First-principles data

AlGaNP in P1, +1.5% uniaxial strain along [100] by r2SCAN meta-GGA => V/N 15.4 A^3/atom
orthorhombic In₄BPAs₄ in Imm2 by HSE06 hybrid DFT => V/N 24.5 A^3/atom
tetragonal IrCuGa₄ in P4/mmm by BLYP => V/N 18.5 A^3/atom
SrSn5 in P6/mmm by SOGGA11 => V/N 29.9 A^3/atom
B2 MgLa in Pm-3m by PET-OMAD-S (machine-learned potential) => V/N 30.0 A^3/atom; vs lab value: volume = 31.17 Å³/atom (diffraction)
Rh2CdIn in P4/mmm by SCAN+rVV10 => V/N 16.0 A^3/atom
Cd4SSe3 in Pmn21 by DFT (PBEsol) => V/N 27.2 A^3/atom
karelianite (vanadium sesquioxide) by MACE-MPA-0 (machine-learned potential) (remark: doubtful: it relaxed to a cell whose proportions differ from the given one's by over 8%) => V/N 10.7 A^3/atom; vs lab value: volume = 9.86 Å³/atom (diffraction)
cubic NbCo₄Ga in F-43m by DFT (PBEsol) => V/N 11.8 A^3/atom
orthorhombic Cu₆SnWSe₄S₄ in Imm2 by DFT-LDA => V/N 19.9 A^3/atom
monoclinic BaCuBSe₃ in C2/m, at 4 GPa by DFT (PBEsol) => V/N 21.2 A^3/atom
rhombohedral BaCa₈As₆ in R-3 by r2SCAN meta-GGA => V/N 30.1 A^3/atom
VGaF6 in R-3, +2.25% biaxial strain in the (0001) plane by TM => V/N 11.9 A^3/atom
tetragonal ordered InAs₀.₈₇₅Sb₀.₁₂₅ in P-4m2 by r2SCAN meta-GGA => V/N 29.3 A^3/atom
B32 lithium aluminide, +2.25% biaxial strain in the (110) plane by DFT (PBEsol) => V/N 16.4 A^3/atom
TiPtSe4 in P-3m1 by r2SCAN+D3(BJ) => V/N 21.8 A^3/atom
orthorhombic HgSnSe in Cmme, +1% biaxial strain in the (001) plane by r2SCAN+rVV10 => V/N 27.0 A^3/atom
trigonal ordered In₀.₅Ga₀.₅As₀.₇₅Sb₀.₂₅ in P3m1, +0.8% uniaxial strain along [1-100] by r2SCAN meta-GGA => V/N 27.3 A^3/atom
orthorhombic Ga₂Al₂N₃P in Cmm2, +1.5% biaxial strain in the (001) plane by r2SCAN meta-GGA => V/N 13.2 A^3/atom
rhombohedral ordered ZnS₀.₆Se₀.₄ in R3m by PET-MAD-S 1.6 (machine-learned potential) => V/N 20.8 A^3/atom
trigonal ordered HfS₁.₅Se₀.₅ in P-3m1 by r2SCAN+D3(BJ) => V/N 23.1 A^3/atom
anatase titanium dioxide by PET-MAD-S 1.6 (machine-learned potential) => V/N 11.3 A^3/atom; vs lab value: volume = 11.17 Å³/atom (diffraction)
trigonal Li₂BaO₂ in P-3m1 by BEEF-vdW => V/N 14.2 A^3/atom
monoclinic CdZn₂TeSe₂ in Cm by r2SCAN meta-GGA => V/N 26.5 A^3/atom
orthorhombic GaInNAs in Pmn2₁, -1% biaxial strain in the (001) plane by r2SCAN meta-GGA => V/N 18.6 A^3/atom
tetragonal ordered Ga₀.₆Al₀.₄Bi in I-4m2 by HSE06 hybrid DFT => V/N 32.1 A^3/atom
tetragonal ordered Sn₀.₅Si₀.₅O₂ in I-4, +3% biaxial strain in the (001) plane by r2SCAN meta-GGA => V/N 18.5 A^3/atom
Pt2ZnGa2 in P-3m1 by WC => V/N 16.2 A^3/atom
orthorhombic RbCuO in Cmcm by HSE12s => V/N 24.1 A^3/atom; vs lab value: RbCuO (I4/m): volume = 22.12 Å³/atom (diffraction)
trigonal RuCo₂Ag in P3m1, at 9 GPa by PET-OMat-S (machine-learned potential) => V/N 12.8 A^3/atom
Tl3InH4S4 in P1 by r2SCAN+D3(BJ) => V/N 23.3 A^3/atom
Nb2Si in P-62m by PET-OMAD-S (machine-learned potential) => V/N 16.2 A^3/atom